Computed values

According to r²SCAN+U, MgNi7Sn8(BO3)16 (space group R-3) has a formation energy from the elements of -2.3 eV per atom.
According to r²SCAN, LaAu5Zn (space group Pnma) has a formation energy from the elements of -0.5 eV per atom.
At the r²SCAN+rVV10 level, Ti7RuS24 (space group P1) shows a formation energy from the elements of -1.0 eV per atom.
According to HSEsol, Cs10SbAsS8Cl4 (space group Imm2) has a formation energy from the elements of -1.3 eV per atom.
At the r²SCAN level, BaNb7O9 (space group P4/mmm) shows a formation energy from the elements of -2.5 eV per atom.
At the r²SCAN level, Hf2Ni7 (space group C2/m) shows a formation energy from the elements of -0.4 eV per atom. Measurements on it find a formation enthalpy of -396.9 kJ/mol (298 K, direct synthesis calorimetry).
According to r²SCAN, ErIrP (space group I41md) has a formation energy from the elements of -1.4 eV per atom.
According to r²SCAN, Hf4BN2 (space group C2/m) has a formation energy from the elements of -1.3 eV per atom.